Calculated properties

Crystal	Symmetry	System	Method	Remark	Result	experiment
Al3Ga2P3Sb2	R3m	-	r2SCAN	-	calculated minimum direct band gap 0.270 eV	-
SiO2	P6322	at 4 GPa	PBE	doubtful	lowest ω_opt(Γ) (< 0 if imaginary) -54.38 cm^-1	-
Pb6GaAlZr10	P-31m	-	PBEsol	-	mean density of states in a window of roughly ±0.4 eV centred on EF 0.613 states/eV per atom	-
Cd2AsCl	R3m	-	LDA	-	atomic volume 27.2 Å³/atom	-
Ga7P4Sb3	Cm	+0.75% biaxial strain parallel to (001)	PBE	-	ΔE vs. the undeformed cell 0.895 meV atom⁻¹; average in-plane normal stress (+ tensile, − compressive) 0.864 GPa	-
CuInO	P4_322	at 4.5 GPa	MACE-MPA-0 (machine-learned potential)	-	atomic volume 16.4 Å³/atom	-
Pb8S3Se5	Pm	-1.6% biaxial strain parallel to (001)	PBEsol	doubtful: the gap is so narrow that the bands may be inverted	effective mass of electrons 0.21 m₀	-
MnZn3	P4/mmm	+1.6% biaxial strain in the (001) plane	PBE	-	net magnetization 0.00 Bohr magnetons per atom	-
GeSi3	R3m	at 2 GPa	Tersoff (force field)	-	atomic volume 20.2 Å³/atom	-
sodium germanate	Cmc2_1	at 10 GPa	LDA	-	atomic volume 11.6 Å³/atom	Na2GeO3 (Cmc21) at ambient pressure: volume = 13.78 Å³/atom (diffraction)
cubic PbHfO3	Pm-3m	-	PBEsol	-	compression modulus 181 GPa	PbHfO3 (orthorhombic perovskite, Pbam): bulk modulus = 142 GPa
In2AlN3	Cmc21	+2% biaxial strain in the (001) plane	PBE	-	longest Al–neighbour distance in the first coordination sphere 2.002 angstrom; perpendicular strain ε⊥ along the (001) normal -1.358 %	-
Hf8O13	R-3	-	PBE	-	VRH shear modulus G 65.66 GPa; Hill-averaged Young's modulus 172.6 GPa; elastic stiffness c11 241.4 GPa; elastic stiffness c12 113.2 GPa; elastic stiffness c13 118.1 GPa	-
T2-Al2MgC2	-	-	PBE	-	atomic volume 11.6 Å³/atom	volume = 11.49 Å³/atom (298 K, diffraction)
W2GeSi3	Pm	uniaxial strain ∥ [001]: +3%	SevenNet-l3i5 (machine-learned potential)	-	ΔE vs. the undeformed cell 9.665 meV atom⁻¹; uniaxial stress (+ tensile, − compressive) 6.807 GPa	-
NbWCSi	R3m	-	PBEsol	-	E_f -0.23 eV atom⁻¹	-